Calculated properties

W2Mo3N5 (P-6m2), +0.8% uniaxial strain along [0001] by MACE-MPA-0 (machine-learned potential) → atomic volume 9.9 Å³/atom
C$_{3}$GeSi$_{3}$Sn (P3m1, No. 156), biaxial ε$_{∥}$ = +3%, (0001) plane by PET-OMAD-S (machine-learned potential) → atomic volume 14.5 Å³/atom
AgAl3 (P4/mmm) by GGA-PBEsol → atomic volume 16.3 Å³/atom
O$_{6}$ScTaTi (P4$_{2}$nm, No. 102) by MACE-MPA-0+D3(BJ) (machine-learned potential) → atomic volume 11.5 Å³/atom
Cl$_{2}$Fe (C2/m, No. 12), ε_[010] = +0.5%, uniaxial by rev-vdW-DF2 (remark: not the ground state) → atomic volume 20.6 Å³/atom; vs observed: unstrained Cl2Fe (R-3m): volume 21.91 Å³/atom (diffraction)
CdTe$_{2}$Zn (Pmm2, No. 25), biaxial ε$_{∥}$ = +0.5%, (001) plane by bond-order (force field) → atomic volume 30.7 Å³/atom
Ge$_{2}$Si$_{2}$Ti$_{3}$V (Pm, No. 6), biaxial ε$_{∥}$ = +2.4%, (010) plane by SevenNet-0 (machine-learned potential) → atomic volume 15.3 Å³/atom
CSi$_{7}$ (P3m1, No. 156) by r²SCAN → atomic volume 17.6 Å³/atom